Computed values

SrV₂As₂ (P3̄m1), lattice fixed to that of SrMn₂As₂ by LAK → net moment 0.00 μB/atom
BaMnSb₂ (I4/mmm), at 4 gigapascals by PBEsol → net moment 0.00 μB/atom
FeCoNi (I4mm) by LDA → net moment 1.57 μB/atom; vs measured: Fe0.3333Co0.3333Ni0.3333 (alloy, Fm-3m): saturation moment per atom 1.7 μB (5 K, SQUID magnetometry)
Cu₂ZnSnO₄ (P3̄m1) by r2SCAN → net moment 0.07 μB/atom